TiW4 in Fmmm ((001) in-plane biaxial strain of -0.8%) was studied in PBEsol, where its D(E) averaged from about 0.2 eV below to about 0.2 eV above EF equals 0.675 states/eV per atom, its strain energy per atom equals 3.345 meV per atom and its average in-plane stress (tensile positive) equals -4.151 GPa.
S4Se2Sn3 in P3m1 was studied in MACE-MPA-0+D3(BJ) (machine-learned potential), where its VRH shear modulus G equals 21.14 GPa, its modulus of elasticity (Hill average) equals 52.82 GPa, its C11 equals 118.0 GPa, its C12 equals 40.08 GPa, its C13 equals 8.27 GPa and its C33 equals 34.84 GPa.
full-Heusler AlFe2Nb ((001) in-plane biaxial strain of -0.75%) was studied in PBE, where its mean atomic volume equals 12.8 Å^3/atom.
SiGe3C4 in P-43m (+1% uniaxial strain along [001]) was studied in GFN1-xTB (tight binding), where its mean atomic volume equals 12.1 Å^3/atom.
Within optB88-vdW, Si2Sn in I4/mmm (remark: doubtful: it relaxed to a cell whose proportions differ from the given one's by over 8%) is found to have a mean atomic volume of 23.0 Å^3/atom.
Within MACE-MPA-0 (machine-learned potential), hcp Co ((0001) in-plane biaxial strain of +1%) is found to have a strain energy per atom of 2.666 meV per atom and an average in-plane stress (tensile positive) of 3.812 GPa.
Al2As4BGa in P-42m ((001) in-plane biaxial strain of +1.2%) was studied in LDA, where its harmonic mean of the directional hole effective masses equals 0.160 mₑ.
B4In4N12ScY3 in P3m1 was studied in HSE06, where its calculated energy gap equals 1.18 eV.
NaRb5Se3 in P-62m was studied in PET-OMAD-S (machine-learned potential), where its mean atomic volume equals 40.1 Å^3/atom.
Fe3O6Te in R3 was studied in PET-OMat-S (machine-learned potential), where its lowest zone-center optical phonon frequency (negative if imaginary) equals 141.3 cm^-1.
HfVTi2Si4 in Pmm2 was studied in PBEsol, where its D(E) averaged from about 0.2 eV below to about 0.2 eV above EF equals 0.555 states/eV per atom.
Pb2AlTaO6 in P4/mmm was studied in PBEsol, where its lowest zone-center optical phonon frequency (negative if imaginary) equals 20.94 cm^-1, its ε∞ (isotropic average) equals 6.737 and its directionally averaged long-wavelength refractive index equals 2.595.
Within r2SCAN, C4MoTi2Zr in C2/m (biaxially strained by +2.25% in the (001) plane, cell otherwise fixed) is found to have a mean nearest-neighbour distance of 2.195 angstrom, a shortest center-to-vertex distance in the C coordination polyhedron of 2.159 angstrom and a maximum first-shell C–neighbour separation r_max of 2.311 angstrom.
PRu2 in Pnma was studied in AM05, where its D(E) averaged from about 0.4 eV below to about 0.4 eV above EF equals 0.899 states/eV per atom.
Within rev-vdW-DF2, Ge4SSeTe2 in Pm ((001) in-plane biaxial strain of -2%) is found to have a unit-cell edge length a of 4.370 angstrom, a b-axis length of 3.932 angstrom, a c lattice constant of 11.51 angstrom, a calculated density of 5.516 g/cc, a mean nearest-neighbour distance of 2.573 angstrom and a shortest center-to-vertex distance in the Te coordination polyhedron of 2.759 angstrom.
ordered Ga0.5Al0.5N in R3m was studied in PBE, where its static εr equals 9.6.
Within PET-OMat-S+D3(BJ) (machine-learned potential), Rb2AgInCl6 double perovskite in Fm-3m (-1% biaxial strain in the (001) plane) is found to have a mean atomic volume of 27.8 Å^3/atom.
Within PBE+U, Eu3Zn6Ge2 in Im-3m is found to have a unit-cell edge length a of 9.802 angstrom.
ordered Ta0.75Nb0.25C in Cmmm was studied in PET-MAD-S 1.6 (machine-learned potential), where its heat of formation equals -0.73 eV per atom.
Within PBEsol, Cs2Pb2Cl3Br3 in P-4m2 (+1% biaxial strain in the (001) plane) is found to have a harmonic mean of the directional hole effective masses of 0.198 mₑ.
PtIrGe2 in Pmc21 (-0.8% biaxial strain in the (001) plane) was studied in PBEsol, where its D(E) averaged from about 0.2 eV below to about 0.2 eV above EF equals 0.162 states/eV per atom, its strain energy per atom equals 1.932 meV per atom and its average in-plane stress (tensile positive) equals -2.350 GPa.
CoPt3Al6 in P3m1 (+2.4% biaxial strain in the (0001) plane) was studied in EAM (force field), where its mean atomic volume equals 16.4 Å^3/atom.
Ba2CoHgO4 in P4/mmm (+1.5% axial strain in the [100] direction) was studied in PBEsol, where its c lattice constant equals 9.878 angstrom, its calculated density equals 7.068 g/cc, its mean nearest-neighbour distance equals 2.146 angstrom, its shortest center-to-vertex distance in the Co coordination polyhedron equals 1.868 angstrom, its maximum first-shell Co–neighbour separation r_max equals 1.904 angstrom and its average lateral strain equals -0.396 %.
Ca4Co3BC4 in C2/m was studied in PBE, where its magnetic moment equals 0.17 μ_B/atom.
Within PBEsol, MgO6PbZr2 in R3m is found to have a calculated density of 5.893 g/cc, a mean nearest-neighbour distance of 2.042 angstrom, a unit-cell edge length a of 5.802 angstrom, a c lattice constant of 14.79 angstrom and a Mg-site bond length averaged over the 3 nearest neighbours of 2.000 angstrom.
simple cubic Sb (initialized in Pm-3m symmetry) was studied in WC (remark: doubtful), where its D(E) averaged from about 0.4 eV below to about 0.4 eV above EF equals 0.496 states/eV per atom.
Experiment gives unstrained ZnSiO3 (C2/c) a volume of 11.05 Å³/atom (diffraction). Within MACE-MPA-0 (machine-learned potential), ZnSiO3 in C2/m (+1% uniaxial strain along [010]) is found to have a mean atomic volume of 9.9 Å^3/atom.
Within BLYP+D3, Sb2SnZn in I-42d (+0.8% axial strain in the [001] direction) (remark: doubtful: the differences between the cells may be largely numerical noise or rounding; without LO-TO splitting) is found to have a maximum zone-center phonon frequency (no LO-TO splitting) of 196 cm^-1.
When NNb (P-6m2) is measured, the volume is 10.44 Å³/atom (diffraction). WC-type NNb was studied in SCAN, where its mean atomic volume equals 10.8 Å^3/atom.
ScTiN2 in Pmmn was studied in r2SCAN (remark: doubtful: it includes the strain energy of another functional's geometry), where its heat of formation equals -2.09 eV per atom.
Within PET-OMat-S (machine-learned potential), CrH3K in Pm-3m (remark: without LO-TO splitting) is found to have a maximum zone-center phonon frequency (no LO-TO splitting) of 1012 cm^-1.
Within PBEsol, a sheet of LiSbBr4 is found to have a conduction-band effective mass of 0.37 mₑ.